1. Ni4PdPt4 intermetallic (I4/mmm): DFT-r2SCAN theoretical band gap 0.00 eV
2. Sr2In intermetallic (Pnma): DFT-r2SCAN mean Bader basin volume (Sr) 25.6 Å³, mean Bader basin volume (In) 66.8 Å³
3. La2NCl (R-3m): DFT-r2SCAN mean Bader charge (La) 1.38 e, mean Bader charge (N) -1.87 e, mean Bader charge (Cl) -0.89 e
4. K8Li3Cr4O16 (potassium lithium chromium oxide) (P1): r2SCAN+U plasma frequency 0.15 eV, rms Fermi velocity 0.24 ×10⁵ m/s, resistivity times mean free path 546 ×10⁻¹⁶ Ω m², lowest plasma frequency 0.05 eV, highest plasma frequency 0.23 eV, resistivity times mean free path along best axis 247 ×10⁻¹⁶ Ω m²
5. Ru3Rh13 (Amm2): DFT-r2SCAN resistivity times mean free path along worst axis 5.65 ×10⁻¹⁶ Ω m²
6. Al2Te4O11 (P21/c): r2SCAN shifted to the HSE06 gap refractive index at 589 nm (at 27° from a) 1.98, refractive index at 589 nm (along b) 2.04, refractive index at 589 nm (at 17° from c) 2.06
7. Pt3Bi2S2 (platinum bismuth sulfide) (I213): DFT-r2SCAN volume 21.9 Å³/atom [measured: volume 21.25 Å³/atom (diffraction)]
8. VMoRh3 intermetallic (C2/c): DFT-r2SCAN plasma frequency 4.83 eV, rms Fermi velocity 3.61 ×10⁵ m/s, resistivity times mean free path 8.51 ×10⁻¹⁶ Ω m², lowest plasma frequency 3.85 eV, highest plasma frequency 5.73 eV, resistivity times mean free path along best axis 6.45 ×10⁻¹⁶ Ω m²